{"compound": "tetragonal YCoC (yttrium cobalt carbide)", "space_group": "P42/mmc", "method": "r²SCAN", "a [Å]": 3.634, "cell parameter along the c axis [Å]": 6.911, "density ρ [g cm⁻³]": 5.816, "⟨d_NN⟩ [Å]": 2.047, "lab value": "a = 3.65 Å (X-ray powder diffraction)"}
{"compound": "orthorhombic CIN", "space_group": "Pmmn", "system": "at 1.5 GPa", "method": "HSE06+D3", "a [Å]": 4.115, "b-axis lattice constant [Å]": 5.989, "cell parameter along the c axis [Å]": 5.830, "density ρ [g cm⁻³]": 3.536, "⟨d_NN⟩ [Å]": 1.436, "average distance from the I site to the atoms in its nearest-neighbour shell [Å]": 1.994}
{"compound": "monoclinic PbCd3S4 (lead cadmium sulfide)", "space_group": "Pm", "system": "+2.25% biaxial strain in the (001) plane", "method": "HSE", "a [Å]": 7.244, "b-axis lattice constant [Å]": 4.298, "cell parameter along the c axis [Å]": 7.216, "density ρ [g cm⁻³]": 4.986, "⟨d_NN⟩ [Å]": 2.590, "minimum first-shell distance around S [Å]": 2.556}
{"compound": "rhombohedral FePbC2O6", "space_group": "R-3m", "method": "r²SCAN", "a [Å]": 5.009, "cell parameter along the c axis [Å]": 16.36, "density ρ [g cm⁻³]": 5.367, "⟨d_NN⟩ [Å]": 1.525}
{"compound": "A15 AuTa3", "space_group": "Pm-3n", "method": "r²SCAN", "a [Å]": 5.216, "density ρ [g cm⁻³]": 17.32, "⟨d_NN⟩ [Å]": 2.685, "minimum first-shell distance around Ta [Å]": 2.608, "first-shell Ta bond distance (max.) [Å]": 3.194, "lab value": "a = 5.222 Å (Cr3Si type)"}
{"compound": "trigonal Ba3TaTi2O9 (barium tantalum titanium oxide)", "space_group": "P-3m1", "method": "r²SCAN", "a [Å]": 5.708, "cell parameter along the c axis [Å]": 6.998, "density ρ [g cm⁻³]": 7.002, "⟨d_NN⟩ [Å]": 2.170}
{"compound": "monoclinic La3GeS2", "space_group": "C2/m", "system": "Immm order", "method": "r²SCAN", "a [Å]": 7.388, "b-axis lattice constant [Å]": 12.75, "cell parameter along the c axis [Å]": 4.291, "density ρ [g cm⁻³]": 5.584, "⟨d_NN⟩ [Å]": 3.008}
{"compound": "Zn4Cu3", "space_group": "I4/mmm", "system": "-1.5% uniaxial strain along [110]", "method": "r²SCAN", "a [Å]": 2.942, "cell parameter along the c axis [Å]": 20.49, "density ρ [g cm⁻³]": 8.466, "⟨d_NN⟩ [Å]": 2.504, "minimum first-shell distance around Cu [Å]": 2.487, "first-shell Cu bond distance (max.) [Å]": 2.999}
{"compound": "monoclinic ordered Zr0.25Ti0.75Se3", "space_group": "Cm", "method": "HSE06+D3", "a [Å]": 10.61, "b-axis lattice constant [Å]": 7.179, "cell parameter along the c axis [Å]": 10.22, "density ρ [g cm⁻³]": 5.507, "⟨d_NN⟩ [Å]": 2.455, "lattice parameter β (conventional cell) [degrees]": 113.6}
{"compound": "tetragonal Fe2NiB (iron nickel boride)", "space_group": "I-4", "method": "r²SCAN", "a [Å]": 8.541, "cell parameter along the c axis [Å]": 4.234, "density ρ [g cm⁻³]": 7.793, "⟨d_NN⟩ [Å]": 2.129, "minimum first-shell distance around Ni [Å]": 2.112, "first-shell Ni bond distance (max.) [Å]": 2.708}
{"compound": "triclinic C8H6O4", "space_group": "P-1", "method": "r2SCAN+D3(BJ)", "remark": "doubtful: two programs disagree under rVV10", "a [Å]": 6.669}
{"compound": "Ge3AsO4F3", "space_group": "R3", "method": "r²SCAN", "a [Å]": 11.77, "cell parameter along the c axis [Å]": 4.649, "density ρ [g cm⁻³]": 3.695, "⟨d_NN⟩ [Å]": 1.801, "minimum first-shell distance around As [Å]": 1.693, "first-shell As bond distance (max.) [Å]": 1.698}
{"compound": "Ta3Ir4Al", "space_group": "P4/mmm", "method": "r²SCAN", "a [Å]": 2.885, "cell parameter along the c axis [Å]": 14.68, "density ρ [g cm⁻³]": 18.19, "⟨d_NN⟩ [Å]": 2.714}
{"compound": "tetragonal Sr-Au-Zn-Ga compound SrAuZn2Ga", "space_group": "I4mm", "method": "r²SCAN", "a [Å]": 4.407, "cell parameter along the c axis [Å]": 10.67, "density ρ [g cm⁻³]": 7.774, "⟨d_NN⟩ [Å]": 2.720}
{"compound": "RhPd7", "space_group": "Fm-3m", "method": "GGA-PBEsol", "a [Å]": 7.722, "density ρ [g cm⁻³]": 12.23, "⟨d_NN⟩ [Å]": 2.730}
{"compound": "Ni2AgCu5", "space_group": "C2/m", "system": "-1% biaxial strain in the (010) plane", "method": "GGA-PBEsol", "a [Å]": 16.54, "b-axis lattice constant [Å]": 2.593, "cell parameter along the c axis [Å]": 4.357, "density ρ [g cm⁻³]": 9.683, "⟨d_NN⟩ [Å]": 2.472, "minimum first-shell distance around Cu [Å]": 2.441}
{"compound": "orthorhombic La-Y-Pt-Cu compound La2Y2PtCu3", "space_group": "Pmm2", "system": "Pmm2 order with 75% unlike pairs", "method": "r²SCAN", "a [Å]": 3.926, "b-axis lattice constant [Å]": 4.533, "cell parameter along the c axis [Å]": 10.56, "density ρ [g cm⁻³]": 7.434, "⟨d_NN⟩ [Å]": 2.844}
{"compound": "CaTe2O5", "space_group": "C2/c", "method": "GGA-PBEsol", "a [Å]": 8.556, "b-axis lattice constant [Å]": 11.47, "cell parameter along the c axis [Å]": 5.688, "density ρ [g cm⁻³]": 4.785, "⟨d_NN⟩ [Å]": 1.947, "lattice parameter β (conventional cell) [degrees]": 111.1}
{"compound": "rhombohedral Ti2PtNiSi2 (titanium platinum nickel silicide)", "space_group": "R3m", "method": "r²SCAN", "a [Å]": 4.040, "cell parameter along the c axis [Å]": 19.82, "density ρ [g cm⁻³]": 7.213, "⟨d_NN⟩ [Å]": 2.426}
{"compound": "rhombohedral ordered Ni3Si0.5Ge0.5", "space_group": "R-3m", "system": "+0.5% uniaxial strain along [0001]", "method": "r²SCAN", "a [Å]": 4.945, "cell parameter along the c axis [Å]": 24.37, "density ρ [g cm⁻³]": 8.744, "⟨d_NN⟩ [Å]": 2.452, "minimum first-shell distance around Ni [Å]": 2.446, "first-shell Ni bond distance (max.) [Å]": 2.524}
{"compound": "tetragonal ordered CdSe0.2Te0.8", "space_group": "I-4m2", "method": "r²SCAN", "a [Å]": 4.587, "cell parameter along the c axis [Å]": 32.23, "density ρ [g cm⁻³]": 5.638, "⟨d_NN⟩ [Å]": 2.791}
{"compound": "trigonal Ti2TaV3C4 (titanium tantalum vanadium carbide)", "space_group": "P-3m1", "system": "at 8 GPa", "method": "r²SCAN", "a [Å]": 3.006, "cell parameter along the c axis [Å]": 14.30, "density ρ [g cm⁻³]": 7.085, "⟨d_NN⟩ [Å]": 2.046, "minimum first-shell distance around Ta [Å]": 2.208, "first-shell Ta bond distance (max.) [Å]": 2.208}
{"compound": "monoclinic ordered W0.75Mo0.25Ge0.5Si1.5", "space_group": "Pm", "system": "+1% uniaxial strain along [010]", "method": "r²SCAN", "a [Å]": 4.557, "b-axis lattice constant [Å]": 4.627, "cell parameter along the c axis [Å]": 7.923, "density ρ [g cm⁻³]": 9.553, "⟨d_NN⟩ [Å]": 2.588, "minimum first-shell distance around Mo [Å]": 2.595}
{"compound": "monoclinic Al6AsP5", "space_group": "Cm", "system": "-2% uniaxial strain along [001]", "method": "r²SCAN", "a [Å]": 6.727, "b-axis lattice constant [Å]": 11.76, "cell parameter along the c axis [Å]": 6.607, "density ρ [g cm⁻³]": 2.625, "⟨d_NN⟩ [Å]": 2.361, "minimum first-shell distance around As [Å]": 2.419}